DFT results

r2SCAN predicts that Ca2GaSbO6 in I4/m has a CBM effective mass of 0.35 m₀.

optPBE-vdW gives WMoIrCo in Pmmm a calculated band gap of 0.00 eV.

rVV10 predicts that Hg3SbAs2P3 in Cm has a highest zone-center phonon frequency of the computed cell of 379.5 cm-1 and an enthalpy of mixing ΔH_mix from the R3m end members HgAsP and HgSbP of 2.575 meV atom⁻¹.

vdW-DF2 gives indium monosulfide (InS) in Pnnm ((100)-plane biaxial strain: -2.4%) a calculated minimum vertical band gap of 1.426 eV. In the lab, unstrained InS (orthorhombic, Pnnm) shows a smallest direct gap of 2.58 eV (single crystal, 10 K, optical absorption).

r2SCAN predicts that BeCdZn2S4 in Amm2 has a CBM effective mass of 0.22 m₀.

PET-OMAD-S (machine-learned potential) gives LaZnSi in P-6m2 (remark: without LO-TO splitting) an ω_max(Γ) of 320 cm-1.

r2SCAN gives Ta3Rh in Pm-3n a volume of 17.0 Å³ per atom.

PET-OMAD-S (machine-learned potential) gives zirconium diantimonide (ZrSb2) in P4/nmm a ΔH_f of -0.57 eV atom⁻¹.

optB88-vdW gives ordered Hf0.5Zr0.5SSe in Cm a volume of 23.9 Å³ per atom.

rVV10 predicts that hexagonal yttria in P-3m1 has a ΔH_f of -3.74 eV atom⁻¹. When Y2O3 (Ia-3) is measured, the formation enthalpy is -1900 kJ/mol (298 K).

r2SCAN gives BeCd2S2Se in Imm2 a bulk modulus B_0 of 67 GPa.

r2SCAN predicts that PtCo2NiGe2 in Pmm2 (remark: doubtful) has a highest zone-center phonon frequency of the computed cell of 309.1 cm-1 and an enthalpy of mixing ΔH_mix from the P4mm end members PtNi3Ge2 and PtCo3Ge2 of 9.180 meV atom⁻¹.

PBEsol predicts that ScZrW4 in F-43m (-2.25% biaxial strain in the (111) plane) has a minimum optical phonon frequency ω_min at the Γ point (imaginary modes negative) of 128.9 cm-1.

r2SCAN gives Na2BeGeSe3S in P1 (remark: doubtful: two programs disagree under PBEsol) a volume of 23.3 Å³ per atom.

r2SCAN gives ScNbAl4 in F-43m a theoretical density of 4.071 g cm⁻³, an average nearest-neighbour interatomic distance of 2.753 Å, an a of 7.374 Å and a ⟨d_NN⟩ (Nb site, 16-fold coordination) of 3.091 Å.

MACE-MPA-0 (machine-learned potential) gives ordered Sc2Sn0.5Si0.5O2 in Cmmm a volume of 16.6 Å³ per atom.